First-principles data

compound	space group	system	functional	result	measured
tetragonal Ca1 La2 N4 Th1	I4/mmm	-	r2SCAN	principal EFG component V_zz at the Ca site 4.63 ×10²¹ V/m²; electric field gradient asymmetry η at the calcium nucleus 0.00; Ca quadrupolar coupling constant C_Q (absolute value) 4.57 MHz; highest nuclear quadrupole resonance frequency of calcium 0.979 MHz; principal EFG component V_zz at the La site 1.38 ×10²¹ V/m²; electric field gradient asymmetry η at the lanthanum nucleus 0.00	-
monoclinic C2 Nb1 Y2	C2/c	-	r2SCAN	imaginary part of the dielectric constant due to interband transitions at 3 eV 9.5; imaginary part of the dielectric constant due to interband transitions at 5 eV 7.9	-
triclinic Ge7 Si9	P1	-	r2SCAN	C24 0.0 GPa; C25 0.0 GPa; C26 0.0 GPa; C34 0.1 GPa; C35 0.0 GPa; C36 0.0 GPa	-
In2Te	Cmcm	-	r²SCAN+rVV10	C11 59.8 GPa; C12 39.6 GPa; C13 7.2 GPa; C22 66.7 GPa; C23 9.7 GPa; C33 74.4 GPa	-
orthorhombic Ge2 Pd3 Pt3	Pmmm	-	r2SCAN	mean atoms-in-molecules (AIM) basin volume for Pd 14.5 Å^3; mean atoms-in-molecules (AIM) basin volume for Pt 17.0 Å^3; mean atoms-in-molecules (AIM) basin volume for Ge 12.6 Å^3	-
V4WFe	P4/mmm	-	r2SCAN	imaginary part of the dielectric constant due to interband transitions at 3 eV 23; imaginary part of the dielectric constant due to interband transitions at 5 eV 12	-
triclinic Au1 O6 Tm3	P1̄	-	r2SCAN	mean atoms-in-molecules (AIM) basin volume for Tm 12.1 Å^3; mean atoms-in-molecules (AIM) basin volume for Au 16.9 Å^3; mean atoms-in-molecules (AIM) basin volume for O 12.6 Å^3	-
hexagonal La1 Nb1 Sn3	P6₃/mmc	119Sn Mössbauer spectrum	r2SCAN	δ_IS (Sn, rel. to CaSnO₃ or SnO₂) 1.93 mm/s; nuclear quadrupole splitting of Sn -0.79 mm/s; principal EFG component V_zz at the Sn site 9.45 ×10²¹ V/m²; electric field gradient asymmetry η at the tin nucleus 0.20	-
Au2InSnBi	C2/m	-	r²SCAN+rVV10	total DOS at the Fermi energy calculated with SOC 0.40 per eV per atom	-
orthorhombic Ca2 Se3 Sr1	Immm	-	r²SCAN+rVV10	mean atoms-in-molecules (AIM) basin volume for Sr 18.6 Å^3; mean atoms-in-molecules (AIM) basin volume for Ca 14.1 Å^3; mean atoms-in-molecules (AIM) basin volume for Se 39.1 Å^3	-
tetragonal Au1 N1 Np1	P4/nmm	-	r2SCAN	magnetic moment 0.99 Bohr magnetons per atom	-
monoclinic Hf2 Ni2 Pd2 Sb4 Zr1	Pm	-	r2SCAN	ρ × λ (worst axis) 140 ×10⁻¹⁶ Ω m²	-
tetragonal Ca1 Ir4 Sn6	I4̄2m	-	r2SCAN	C11 235 GPa; C12 68.6 GPa; C13 82.1 GPa; C33 253 GPa; C44 70.4 GPa; C66 33.0 GPa	-
orthorhombic Br1 Cl3 Pt1 Tl2	Amm2	-	HSE06	calculated smallest direct band-gap energy E_g,dir 3.05 eV; calculated band gap with SOC 2.25 eV; calculated SOC-corrected minimum direct gap 2.87 eV	-
rhombohedral Al7 Au3 Ho1	R3̄c	-	r2SCAN	cell volume per atom 17.8 Å3/atom	volume 17.58 Å³/atom (diffraction)
LiBC2O4F2·2H2O	P21/c	-	r²SCAN+rVV10	K/G 2.31; v_l 4.07 km/s; transverse sound velocity 2.13 km/s; average acoustic velocity 2.38 km/s; θ_D 336 K; minimum lattice thermal conductivity κ_min 1.0 W/m·K	-
triclinic C₂₄H₄₄N₂O₄	P1̄	-	r²SCAN+SOC	spin-splitting energy ΔE (VB) 0.00 meV; linear spin-splitting coefficient for holes 0.00 eV Å; conduction-band spin splitting 0.00 meV; spin-splitting coefficient α_CB 0.00 eV Å	-
cubic Ba4 Bi3 Na1 O12	Im3̄m	-	r²SCAN shifted to the HSE06 gap	long-wavelength refractive index 2.10; clamped-ion dielectric permittivity ε(∞) 4.41; refractive index at 589 nm 2.21; direct absorption onset at α = 1 μm⁻¹ 2.59 eV; calculated absorption edge offset above E_g 0.50 eV; direct absorption onset at α = 10 μm⁻¹ 3.47 eV	-
orthorhombic Pd3 Ti1 Zr2	Cmmm	-	r2SCAN	magnetic moment at the Zr site 0.31 μ_B; magnetic moment at the Ti site 0.16 μ_B	-
CaRh5P2	Immm	-	r2SCAN	imaginary part of the dielectric constant due to interband transitions at 3 eV 12; imaginary part of the dielectric constant due to interband transitions at 5 eV 6.0	-
tetragonal Ni1 Pt9 Rh2	P4/mmm	-	r2SCAN	Ni-projected spin moment magnitude from a calculation with spin-orbit coupling 1.03 μ_B; Rh-projected spin moment magnitude from a calculation with spin-orbit coupling 0.75 μ_B; Pt-projected spin moment magnitude from a calculation with spin-orbit coupling 0.31 μ_B; total spin moment (SOC included) 5.10 μB per formula unit	-
tetragonal As3 Mg5 N2 Sr2	I4/mmm	-	r2SCAN	average net Bader charge per Sr atom 1.38 e; average net Bader charge per Mg atom 1.66 e; average net Bader charge per As atom -2.10 e; average net Bader charge per N atom -2.38 e	-
tetragonal Cu4 Mg1 Sc5	P4/mmm	-	r2SCAN	density of electronic states at ε_F 0.65 per eV per atom	-
tetragonal B2 Co5 Hf3	P4/mbm	-	r2SCAN	Hf 5d orbital occupancy per atom 3.1; mean energy of the filled hafnium 5d states measured from the Fermi level -2.96 eV; Co 3d orbital occupancy per atom 7.8; mean energy of the filled cobalt 3d states measured from the Fermi level -2.50 eV; B 2p orbital occupancy per atom 2.7; mean energy of the filled boron 2p states measured from the Fermi level -4.35 eV	-